alpha-lead dioxide (space group Pbcn, No. 60) (-2.4% uniaxial strain parallel to [100]) was studied in BEEF-vdW, where its energy relative to the unstrained cell equals 1.916 meV/atom and its uniaxial stress, positive in tension equals -1.667 GPa.
orthorhombic ordered Ba<sub>0.5</sub>Ca<sub>0.5</sub>Ag<sub>2</sub>GeS<sub>4</sub> (space group P222, No. 16) was studied in vdW-DF2, where its computed smallest direct gap equals 0.256 eV.
Within OFR2, rhombohedral sodium hexafluorotantalate (space group R-3m, No. 166) (remark: doubtful) is found to have a hole mass (harmonic mean over directions) of 5.608 m_e.
orthorhombic As1 Hf2 Sc1 (space group Cmcm, No. 63) was studied in WC, where its computed band gap equals 0.00 eV.
tetragonal Co1 Fe3 Ni1 Pt1 (space group P4mm, No. 99) was studied in PBEsol, where its lattice constant a equals 2.650 Å, its lattice constant c equals 10.15 Å, its density equals 11.19 g/cm³ and its mean distance to the nearest neighbour equals 2.482 Å.
monoclinic As3 B2 In2 P1 (space group Cm, No. 8) (-1.5% (010) biaxial strain) was studied in PBEsol, where its energy relative to the unstrained cell equals 4.953 meV/atom and its mean in-plane stress, positive in tension equals -2.532 GPa.
Within SevenNet-0 (machine-learned potential), tetragonal Pd7 Ta1 (space group I4/mmm, No. 139) is found to have an energy of formation of -0.30 eV per atom.
In the lab, YTl3 (Pm-3m) shows a volume of 25.71 Å³/atom (diffraction). AuCu3-type YTl<sub>3</sub> (space group Pm-3m, No. 221) was studied in MACE-MPA-0 (machine-learned potential), where its volume equals 27.3 Å³ per atom.
tetragonal Sc5 Si1 Te4 (space group I4/m, No. 87) was studied in OFR2 (remark: doubtful: it includes the strain energy of another functional's geometry), where its energy of formation equals -1.17 eV per atom.
monoclinic Cs2 K1 Mg2 Te4 Tl1 (space group Cm, No. 8) was studied in PBEsol, where its volume equals 40.5 Å³ per atom.
Within MS2, orthorhombic Ge1 Hf1 (space group Immm, No. 71) (using the TaGe cell parameters) is found to have a density of states within about 0.2 eV of the Fermi level of 0.864 states/eV per atom and a mean Fermi velocity of 3.932 10⁵ m/s.
rhombohedral sodium yttrium oxide (space group R-3m, No. 166) was studied in r2SCAN+rVV10, where its computed band gap equals 5.10 eV.
monoclinic ordered K<sub>2</sub>Cd<sub>0.5</sub>Zn<sub>0.5</sub>Sn (space group Cm, No. 8) was studied in r2SCAN (remark: doubtful: the gap is so narrow that the bands may be inverted), where its hole mass (harmonic mean over directions) equals 0.727 m_e.
monoclinic ordered Si<sub>1.5</sub>Ge<sub>0.5</sub>C<sub>3</sub> (space group Cm, No. 8) (+1.2% uniaxial strain parallel to [100]) was studied in r2SCAN, where its computed smallest direct gap equals 1.214 eV.
cubic Cr1 Ru1 Ti2 (space group Fm-3m, No. 225) was studied in LDA, where its net moment equals 0.00 μB per atom.
monoclinic Ag1 Se3 Sn2 (space group C2/m, No. 12) (ordered C2/m structure) was studied in SCAN+rVV10, where its density of states within about 0.4 eV of the Fermi level equals 0.356 states/eV per atom.
AgCo2AlTe4 (space group I-42m) was studied in MACE-MPA-0 (machine-learned potential) (remark: not the ground state), where its volume equals 27.8 Å³ per atom.
Within BLYP, tetragonal Pd1 Ru3 V8 (space group P4/mmm, No. 123) (remark: doubtful: it includes the strain energy of another functional's geometry) is found to have an energy of formation of -0.20 eV per atom.
Within HSEsol, tetragonal Au1 Pt9 Sn2 (space group P4/mmm, No. 123) is found to have a computed band gap of 0.00 eV.
Within r2SCAN, cubic B1 Co6 Zr2 (space group Fm-3m, No. 225) is found to have a net moment of 0.32 μB per atom.
Ba2Ga3Al4Ge (space group P-4m2) (+4.5% biaxial strain in the (001) plane, other dimensions held) was studied in HSE03, where its computed band gap equals 0.00 eV.
Within r2SCAN, trigonal Al2 Co2 Si1 (space group P-3m1, No. 164) is found to have a lattice constant a of 3.861 Å, a lattice constant c of 4.906 Å, a density of 5.242 g/cm³ and a mean distance to the nearest neighbour of 2.367 Å.
Within PBEsol, orthorhombic Ag2 Al1 F5 (space group Immm, No. 71) (remark: doubtful) is found to have a hole mass (harmonic mean over directions) of 4.169 m_e.
Ba3Sr2ZnO6 (space group C2) was studied in rigid-ion Morse (force field), where its bulk modulus equals 64 GPa.
tetragonal Fe2 Mn1 Nb3 (space group P4/mmm, No. 123) was studied in PBEsol+DMFT, where its largest lasting moment of a d shell in the paramagnet equals 0.882 μB, its largest instantaneous moment of a d shell equals 1.891 μB and its mass enhancement of the quasiparticles equals 2.166.
LaCuO3 (space group R-3c) (-3% uniaxial strain along [0001], other dimensions held) was studied in PBEsol+DMFT, where its computed band gap equals 0.00 eV.
tetragonal Br1 Cl5 Cs2 Mn1 (space group I4mm, No. 107) (FM configuration) was studied in PBEsol+U, where its net moment equals 0.33 μB per atom.
Within MACE-MPA-0 (machine-learned potential), monoclinic As1 In1 Na1 (space group C2/m, No. 12) is found to have a shear modulus (Hill average) of 10.63 GPa, a Young's modulus (Hill average) of 28.20 GPa, a Poisson's ratio (Hill average) of 0.326, a longitudinal speed of sound in a polycrystal of 3.125 km/s, a transverse speed of sound in a polycrystal of 1.589 km/s and an elastic Debye temperature of 174.7 K.
trigonal Al1 As3 B3 N1 (space group P3m1, No. 156) was studied in SCAN (remark: doubtful: it includes the strain energy of another functional's geometry), where its energy of formation equals 0.24 eV per atom.
Within LAK, hexagonal diplatinum silicide (+4.5% shear, axes [1-100] and [11-20]) is found to have a density of states within about 0.2 eV of the Fermi level of 0.193 states/eV per atom.
Within r2SCAN, trigonal Ba1 Mo1 O8 V2 (space group P-3m1, No. 164) is found to have a net moment of 0.17 μB per atom.
tetragonal Al3 Cu2 Ni1 (space group P4/mmm, No. 123) (using the AuCu<sub>2</sub>Al<sub>3</sub> cell parameters) was studied in OFR2, where its density of states within about 0.2 eV of the Fermi level equals 0.308 states/eV per atom.